Simulation summary

r²SCAN+D3(BJ) gives orthorhombic tridymite (SiO2) (space group C2221) (+4.5% uniaxial strain along [010]) a V/N of 14.8 Å³ per atom. In experiments on unstrained SiO2 (C2221), the volume is 15.08 Å³/atom (diffraction). PET-OMat-S (machine-learned potential) gives PtPdGeSi (space group Pm) (+2.4% uniaxial strain along [100]) a V/N of 16.1 Å³ per atom. MS2 gives hexagonal CsCuBr3 (space group P63/mmc) a V/N of 31.0 Å³ per atom. In experiments on CsCuBr3 (C2221), the volume is 30.98 Å³/atom (diffraction). DFT (PBEsol) gives monoclinic In2AlBSb4 (space group Cm) a V/N of 28.4 Å³ per atom. GFN1-xTB (tight binding) gives orthorhombic Mo3ReS8 (space group Pmm2) (-1.6% isotropic strain within the (010) plane) (remark: doubtful: it relaxed to a cell whose proportions differ from the given one's by over 8%) a V/N of 17.3 Å³ per atom. PET-MAD-S 1.6 (machine-learned potential) gives orthorhombic CdZn2O3 (space group Cmc21) a V/N of 13.1 Å³ per atom. r2SCAN meta-GGA gives zinc-blende SiGe (space group F-43m) a V/N of 21.4 Å³ per atom. PET-OMat-S (machine-learned potential) predicts that trigonal Ta2NbCo9 (space group P-3m1) (-1.5% axial strain in the [11-20] direction) has a V/N of 12.0 Å³ per atom. MACE-MPA-0 (machine-learned potential) gives tetragonal Li2MnCoP2 (space group P-4m2) (+0.5% isotropic strain within the (001) plane) a V/N of 13.5 Å³ per atom. PW91 gives cubic TiPtSi (space group F-43m) a V/N of 17.1 Å³ per atom. DFT (PBEsol) gives LaFeNi4 (space group P-6m2) (+0.75% biaxial strain in the (0001) plane) a V/N of 14.1 Å³ per atom. CHGNet 0.3.0 (machine-learned potential) predicts that orthorhombic NaZnF3 (space group Pnma) (+1.5% isotropic strain within the (001) plane) has a V/N of 12.4 Å³ per atom. In experiments on unstrained NaZnF3 (Pnma), the volume is 11.72 Å³/atom (293 K, diffraction). AM05 predicts that hexagonal Cr3C2N (space group P-62m) (-0.8% isotropic strain within the (0001) plane) (remark: doubtful) has a V/N of 7.8 Å³ per atom. DFT (PBEsol) predicts that orthorhombic Ba2SnO4 (space group Pnma) has a V/N of 18.6 Å³ per atom. Experimentally, Ba2SnO4 (I4/mmm) has a volume of 16.17 Å³/atom (diffraction). r2SCAN meta-GGA gives InAl3As4 (space group P2/m) (at 2.5 GPa) a V/N of 18.9 Å³ per atom. RPBE predicts that cubic HfTa3C4 (space group Pm-3m) (+2% isotropic strain within the (111) plane) has a V/N of 12.0 Å³ per atom.